Calculated properties

According to PBEsol, a film, in (001) orientation, of Au3Ag4 (approximately 12 Å thick, with Cd on the outermost Ag sites) has an average nearest-neighbor distance ⟨dNN⟩ of 2.757 Å, a separation of the outermost nuclei along the surface normal of 11.08 Å and a separation between a replacement atom and the closest atom in the rest of the thin film of 2.873 Å.
At the PBEsol level, Mg2CdY3Cu3 (Amm2, No. 38) shows a density of states within about 0.4 eV of the Fermi energy of 0.792 states/eV per atom, a Hill shear modulus of 26.98 GPa, a Young's modulus (Voigt–Reuss–Hill average) of 71.76 GPa, a largest normal-mode wavenumber at the simulation cell's Brillouin-zone center of 266.2 cm^-1, an energy relative to the composition-weighted average of MgYCu and CdYCu in their P-62m forms of -6.430 meV atom⁻¹ and a νH of 0.330.
At the BLYP level, a (100)-oriented TaPd8 surface (I4/mmm, No. 139) (12.4 Å thick film) shows a density of states within about 0.2 eV of the Fermi energy of 0.820 states/eV per atom.
At the SG4 level, a neutral Se-site vacancy (site 4 of 5) in ordered Sn0.6Ge0.4Se2 (P-1, No. 2) (30-atom simulation cell, with respect to the elemental phases) (remark: doubtful: it includes the strain energy of another functional's geometry) shows a defect formation energy of 0.95 eV.
At the TM level, BaTeSe (Imm2, No. 44) shows a density of states within about 0.4 eV of the Fermi energy of 0.172 states/eV per atom.
According to r2SCAN+D3(BJ), Zr substituting for V in BaMgAg2V2O8 (P-3) (16.7% Zr) has a net spin magnetic moment per cell of 1 Bohr magnetons and a maximum local spin moment of 0.231 Bohr magnetons.
At the r2SCAN level, a (11-20)-oriented Co2NiCu surface (R3m, No. 160) (7.4 Å thick film) (remark: doubtful: it includes the strain energy of another functional's geometry) shows a surface energy γ of 2.37 J/m^2.
According to r2SCAN, VMoPt4Si6 (Pm, No. 6) has an a of 5.466 Å, a lattice parameter b of 3.481 Å and a lattice parameter c of 9.142 Å.
According to HSE06@PBE, a (11-20)-oriented Tl3AsSe3 surface (R3m, No. 160) (9.8 Å thick film) has an electron affinity of 3.26 eV.
At the r2SCAN+D3(BJ)+SOC level, a Cl atom occupying a S lattice site in SnSSe (F-43m, No. 216) (1 of 16 replaced) shows a calculated maximum bandgap in the neighbourhood of the Fermi energy of 0.854 eV and a calculated energy separation between the highest filled and lowest empty states of 0.000 eV. Measurements on SnSSe (alloy, P-3m1) find a band gap of 1.59 eV (nanostructure, diffuse reflectance).
At the r2SCAN+rVV10 level, a Fe atom occupying a Co lattice site in Co4SnSb12 (Im-3, No. 204) (1 of 8 replaced) (remark: doubtful: the cells may differ in a second way, such as a distortion that only some of them made, so their differences needn't come from the stated change) shows a density of states within about 0.4 eV of the Fermi energy of 0.311 states/eV per atom.
According to mBEEF, VB3 (C2/m, No. 12) (remark: doubtful: it includes the strain energy of another functional's geometry) has a formation energy of -0.50 eV atom⁻¹.
According to PET-OMAD-S (machine-learned potential), a Cd atom occupying an Al lattice site in MoSi2-type Au2Al (1 of 16 replaced) has a ΔE_sub of 0.80 eV.
At the PET-OMat-S (machine-learned potential) level, a neutral Se-site vacancy in spinel HgCr2Se4 (28-atom simulation cell, with respect to the elemental phases) shows a defect formation energy of 1.70 eV.
At the HSEsol level, LaPtAs (P63/mmc, No. 194) shows a density of states within about 0.4 eV of the Fermi energy of 0.233 states/eV per atom.
At the HSE03+SOC level, the (11-20) surface of CaCuSb (P63/mmc) (8.8 Å film) shows an electron affinity of 2.95 eV.
According to HSE06, a Lu atom occupying a Sc lattice site (4-fold site) in Sc5AgSe8 (I-4m2, No. 119) (1 of 10 replaced) (remark: doubtful: it includes the strain energy of another functional's geometry) has a ΔE_sub of -0.25 eV.
At the PBEsol+D3(BJ) level, a Sb atom occupying a Bi lattice site in Cu2BiInSe4 (I-42m, No. 121) (1 of 4 replaced) (remark: doubtful: it includes the strain energy of another functional's geometry) shows a ΔE_sub of 0.46 eV.
At the HSE06 level, the (10-10) surface of MgScGa (P-62m) (18.1 Å film) (remark: doubtful: it includes the strain energy of another functional's geometry) shows a surface energy γ of 1.50 J/m^2.
At the PBEsol level, a vanadium atom occupying a Pt lattice site in Cu3Au-type PtCu3 (1 of 8 replaced) shows a ΔE_sub of 1.45 eV.
According to HSE06, B substituting for Si (next to 3 Ge and 1 Si) in Sn3Ge5Si4 (Pm) (6.25% B) has a density of states within about 0.4 eV of the Fermi energy of 0.082 states/eV per atom.
At the SCAN+rVV10 level, a neutral H interstitial in BaTiF5 (C2/c, No. 15) (simulation box of 42 atoms) shows a net spin magnetic moment per cell of 5 Bohr magnetons and a maximum local spin moment of 0.907 Bohr magnetons.
According to PET-OMat-S (machine-learned potential), a neutral In-on-Ga antisite (site 2 of 2) in InGa2P3 (C2, No. 5) (36-atom simulation cell, with respect to the elemental phases) has a defect formation energy of 0.46 eV.
At the HSE06 level, the (11-20) surface of ZrTiNb2N4 (P3m1) (6.0 Å film) shows a density of states within about 0.2 eV of the Fermi energy of 0.374 states/eV per atom.